Computed values

HSE run on half-Heusler ZrIrAs finished: theoretical E_g = 1.13 eV
HSE run on potassium strontium antimonide KSrSb (P63/mmc) finished: theoretical E_g = 1.07 eV
HSE run on sodium lanthanum beryllium nitride NaLaBe4N4 (I422) finished: theoretical E_g = 2.92 eV
DFT-LDA run on tetragonal WSi2 finished: theoretical E_g = 0.00 eV; vs experiment: WSi2 (hexagonal, P6222): band gap = 0.4 eV (film, from temperature dependence of resistivity, resistivity versus temperature)
r²SCAN run on titanium tantalum aluminum carbide Ti2Ta3AlC4 (P-6m2) finished: theoretical E_g = 0.00 eV
DD-r²SCANH with spin-orbit coupling run on delafossite CuAlO2 (R-3m) finished: theoretical E_g = 3.95 eV
HSE run on BiSeBr (Pnma) finished: theoretical E_g = 2.20 eV; vs experiment: optical gap = 1.5 eV (light polarised E parallel to c)
HSE06+D3 run on chalcopyrite CdGeAs2 finished: theoretical E_g = 0.71 eV; vs experiment: band gap = 0.53 eV